Simulation summary

## cubic Mg4Al6O12S [I-43m]
r²SCAN results
remark: doubtful: it includes the strain energy of another functional's geometry
enthalpy of formation: -3.1 eV/atom

## tetragonal Sn2GeSiO8 [I-4]
DFT-LDA results
volume per atom: 10 Å³/atom

## cubic Li2AuGe [F-43m]
GGA-PBE results
volume per atom: 15 Å³/atom
measured: volume 14.68 Å³/atom (diffraction)

## WMoS2Te2, sheet, +4.8% biaxial strain in its plane
r²SCAN results
hole effective mass m_h* harmonically averaged over directions: 1.909 m0
strain energy E_s: 55.97 meV per atom
average in-plane stress σ_2D (+ tensile, − compressive): 5.323 N/m

## rhombohedral PtNi3Ga4 [R3], +1% biaxial strain in the (0001) plane
GGA-PBEsol results
density of electronic states g(E) within roughly 0.2 eV on either side of the Fermi level: 0.333 states/eV per atom

## monoclinic In3Ga2AlAs6 [C2]
DFT-LDA results
calculated band-gap energy: 0.0 eV

## cubic Ac2ZnSn [Fm-3m], +1% biaxial strain in the (001) plane, other dimensions held
r²SCAN results
density of electronic states g(E) within roughly 0.2 eV on either side of the Fermi level: 0.802 states/eV per atom
⟨v_F⟩: 4.005 10⁵ m/s
strain energy E_s: 2.075 meV per atom
mean in-plane normal stress in the tension-positive convention: 0.962 GPa

## rhombohedral CaNb2O6 [R3], on the lattice of PbNb2O6
HSE06@PBE results
calculated band-gap energy: 5.0 eV

## rhombohedral V2CoNiSi8 [R3m]
GGA-PBE results
volume per atom: 14 Å³/atom

## inverse spinel MgGa2O4 [Imma]
r²SCAN results
maximum first-shell Ga–neighbour separation r_max: 2.014 Å

## orthorhombic BaSrTi2O6 [Pmm2]
GGA-PBEsol results
maximum first-shell Ba–neighbour separation r_max: 2.884 Å

## rhombohedral TiTaC2 [R3m]
PET-OMAD-S (machine-learned potential) results
enthalpy of formation: -0.1 eV/atom